Calculated properties

r2SCAN+U gives BeGeN2 (space group Pna21) a four-phonon scattering fraction for heat-carrying modes at room temperature from the Boltzmann transport equation with r2SCAN+U of 1.0 %.
r2SCAN predicts that cubic Laves phase HfCo2 has a formation energy from the elements of -0.28 eV/atom. Experiment gives it a formation enthalpy of -118.2 kJ/mol (298 K, direct synthesis calorimetry).